When rhombohedral Al4C3 ((0001) biaxial strain, ε = +3%) is calculated with DFT (PBEsol), the ε(0) is 19.8.
We ran SCAN on rhombohedral BaTiO3 in R3m (+1.6% biaxial strain in the (10-10) plane, other dimensions held) and found that its hole effective mass (harmonic mean over directions) is 1.496 m0.
When Ca3Sr in Pm-3m is calculated with r2SCAN meta-GGA, the density ρ is 1.856 g cm⁻³, the mean nearest-neighbour distance is 4.036 Å, the cell parameter a is 5.708 Å and the average nearest-neighbor distance at the 12-coordinate Ca site is 4.036 Å.
We ran DFT (PBE) on C15 TaCr2 and found that its cell parameter a is 6.940 Å, its density ρ is 11.32 g cm⁻³ and its mean nearest-neighbour distance is 2.595 Å. Experimentally, it has a = 6.985 Å. Experimentally, TaCr2 (C14, P63/mmc) has a density of 11.2 g/cm³.
When CuGaS2 in No. 156 ((10-10) biaxial strain, ε = -2%) is calculated with r2SCAN meta-GGA (remark: doubtful: the average over energy may be far from the value at the Fermi level itself, and can even change the other way), the mean density of states in a window of roughly ±0.2 eV centred on EF is 0.092 states/eV per atom.
We ran MACE-MPA-0 (machine-learned potential) on Mg4ZnS5 in No. 12 and found that its lowest zone-center optical phonon frequency (negative if imaginary) is 63.31 1/cm.
We ran DFT (PBEsol) on AgCu2Sn in Amm2 and found that its cell parameter a is 4.374 Å, its unit-cell edge length b is 5.664 Å, its cell length c is 9.957 Å, its density ρ is 9.523 g cm⁻³, its mean nearest-neighbour distance is 2.686 Å and its shortest Ag–X distance (X in the first shell) is 2.700 Å.
When an ultrathin sheet of WMoS4 is calculated with DFT (PBE), the EA is 4.12 eV.
We ran DFT (PBE) on Fe7Co in Cmmm and found that its net spin moment is 2.29 μ_B/atom.
We ran DFT (PBE) on LuTaO4 in No. 13 ((001) biaxial strain, ε = -1.5%) and found that its cell parameter a is 4.931 Å, its unit-cell edge length b is 5.669 Å, its cell length c is 5.303 Å, its density ρ is 9.431 g cm⁻³, its mean nearest-neighbour distance is 1.977 Å and its shortest Lu–X distance (X in the first shell) is 2.182 Å. Measurements on LuTaO4 (M'-type fergusonite, P2/a, P2/c) find a = 5.237, b = 5.424, c = 5.058 Å (ceramic, P2/a setting, powder XRD, on the paper's own axes). Measurements on unstrained LuTaO4 (phase not stated) find a density of 9.75 g/cm³.
When AlB5N6 in No. 187 is calculated with DFT-LDA, the calculated minimum vertical band gap is 2.505 eV.
We ran PBE+D3(BJ) on Na6PBi in No. 166 ((0001) biaxial strain, ε = +2.4%) and found that its strain energy is 5.266 meV per atom and its average in-plane stress (tensile positive) is 1.436 GPa.
When Cr2Nb2C3 in No. 139 is calculated with DFT (PBEsol), the atomic volume is 10.8 Å³/atom.
When InGa6AlN8 in No. 8 (+3% strain applied along the [100] axis) is calculated with LAK, the effective mass of electrons is 0.20 m0.
When Zr2NO in No. 166 is calculated with SevenNet-0 (machine-learned potential), the C44 is 58.12 GPa, the ν_VRH is 0.390, the longitudinal sound speed in the polycrystalline material is 6.095 km s⁻¹, the transverse elastic wave velocity in the polycrystal is 2.592 km s⁻¹ and the Debye temperature from elastic constants is 378.2 K.
When CdPtInPb in No. 216 is calculated with DFT (PBE), the mean density of states in a window of roughly ±0.2 eV centred on EF is 0.510 states/eV per atom and the mean Fermi speed is 9.584 10⁵ m/s.
When TiTaGe2Si2 in F222 is calculated with DFT-LDA, the cell parameter a is 4.831 Å, the unit-cell edge length b is 8.343 Å, the cell length c is 8.675 Å, the density ρ is 8.173 g cm⁻³, the mean nearest-neighbour distance is 2.566 Å and the shortest Ta–X distance (X in the first shell) is 2.597 Å.
When a sheet of SnGeHf2O6 is calculated with DFT (PBEsol), the hole effective mass (harmonic mean over directions) is 1.389 m0.
When Y2FeAlO6 in P4/mmm (on the lattice of La2FeAlO6) is calculated with DFT (PBE), the mean nearest-neighbour distance is 2.063 Å and the average nearest-neighbor distance at the 12-coordinate Y site is 2.709 Å.
We ran DFT (PBEsol) on Na3BN2 in No. 14 ((100) biaxial strain, ε = -0.8%) and found that its atomic volume is 13.5 Å³/atom. As measured, unstrained Na3BN2 (P21/c) has a volume of 13.87 Å³/atom (diffraction).
When Pb2ZrTiO6 in No. 107 ((100) biaxial strain, ε = -2%) is calculated with DFT (PBEsol), the atomic volume is 13.0 Å³/atom.
When Ge4SSe3 in Pmm2 (at 3 GPa) is calculated with B3PW91, the calculated bandgap energy is 1.13 eV. When GeS0.25Se0.75 (alloy, Pnma) is measured, the band gap is 1.27 eV (nanostructure, diffuse reflectance).
When Ta2O5 in No. 65 ((001) biaxial strain, ε = +3%) is calculated with PET-MAD-S 1.6 (machine-learned potential), the strain energy is 39.05 meV per atom and the average in-plane stress (tensile positive) is 14.17 GPa.
We ran WC on delta-MoN in No. 186 (uniaxial ε_[0001] = +2%, ε⊥ = 0) and found that its mean density of states in a window of roughly ±0.4 eV centred on EF is 0.431 states/eV per atom.